DFT results

compound & symmetry & method & remark & result & observed \\
\hline
Rb$_2$Cs$_2$PI & No. 166 & DFT-PBE & - & Hill shear modulus 3.35 GPa; modulus of elasticity (Hill average) 8.75 GPa; C11 13.18 GPa; C12 7.12 GPa; C13 4.84 GPa; C33 9.03 GPa & - \\
ordered Zr$_{0.25}$Hf$_{0.75}$N & No. 166 & SevenNet-l3i5 (machine-learned potential) & - & Hill shear modulus 121.4 GPa; modulus of elasticity (Hill average) 314.7 GPa; C11 416.0 GPa; C12 171.6 GPa; C13 192.1 GPa; C33 371.8 GPa & - \\
ordered Sn$_{0.2}$Si$_{0.8}$C & No. 160 & PET-OMAD-S (machine-learned potential) & - & Hill shear modulus 142.4 GPa; modulus of elasticity (Hill average) 342.1 GPa; C11 394.3 GPa; C12 102.4 GPa; C13 64.30 GPa; C33 470.7 GPa & - \\
PbSiGe$_2$ & No. 156 & PET-OMAD-S (machine-learned potential) & - & Hill shear modulus 21.51 GPa; modulus of elasticity (Hill average) 56.97 GPa; C11 84.37 GPa; C12 44.35 GPa; C13 29.52 GPa; C33 110.8 GPa & - \\
MgSiO$_3$ & No. 155 & MACE-MPA-0+D3(BJ) (machine-learned potential) & - & Hill shear modulus 124.6 GPa; modulus of elasticity (Hill average) 313.2 GPa; C11 374.2 GPa; C12 155.9 GPa; C13 109.2 GPa; C33 438.5 GPa & MgSiO3 (perovskite (GdFeO3 type), Pnma): shear modulus 184.2 GPa (Hill average); MgSiO3 (phase not stated): Young's modulus 90 GPa (ceramic) \\
GaAlBN$_3$ & No. 156 & PET-MAD-S 1.6 (machine-learned potential) & - & Hill shear modulus 101.5 GPa; modulus of elasticity (Hill average) 265.4 GPa; C11 342.0 GPa; C12 194.0 GPa; C13 108.6 GPa; C33 587.5 GPa & - \\
CuFeV$_4$O$_{12}$ & No. 2 & CHGNet 0.3.0 (machine-learned potential) & - & Hill shear modulus 17.97 GPa; modulus of elasticity (Hill average) 44.86 GPa; VRH Poisson's ratio 0.248; polycrystalline P-wave velocity 3.884 km/s; S-wave velocity of the polycrystalline material 2.248 km/s; Debye temperature Θ$_D$ from the average sound velocity 313.1 K & - \\
Ti$_3$Ag & No. 221 & MACE-MPA-0 (machine-learned potential) & - & Hill shear modulus 17.40 GPa; modulus of elasticity (Hill average) 49.62 GPa; C11 114.8 GPa; C12 109.3 GPa; C44 45.76 GPa; VRH Poisson's ratio 0.426 & - \\
cubic GeTe & Fm-3m & DFT (LDA) & - & Hill shear modulus 47.32 GPa; modulus of elasticity (Hill average) 112.5 GPa; C11 181.2 GPa; C12 -0.20 GPa; C44 29.65 GPa & GeTe (R3m): shear modulus 20 GPa (resonant ultrasound spectroscopy at room temperature); GeTe (rhombohedral, R3m): Young's modulus 58.5 GPa (ceramic, 300 K, derived from ultrasonic sound velocities) \\
Ni$_2$Zn$_2$BiAs & No. 99 & SevenNet-l3i5 (machine-learned potential) & doubtful: it relaxed to a cell whose proportions differ from the given one's by over 8% & Hill shear modulus 21.27 GPa; modulus of elasticity (Hill average) 59.78 GPa; C11 132.8 GPa; C12 119.8 GPa; C13 79.38 GPa; C33 133.5 GPa & - \\
InAl$_2$Sb$_2$As & No. 44 & PET-OMAD-S (machine-learned potential) & - & Hill shear modulus 26.51 GPa; modulus of elasticity (Hill average) 67.82 GPa & - \\
HgCdC$_2$O$_6$ & No. 148 & MACE-MPA-0 (machine-learned potential) & - & Hill shear modulus 18.59 GPa; modulus of elasticity (Hill average) 51.78 GPa; C11 141.8 GPa; C12 93.28 GPa; C13 63.79 GPa; C33 73.13 GPa & - \\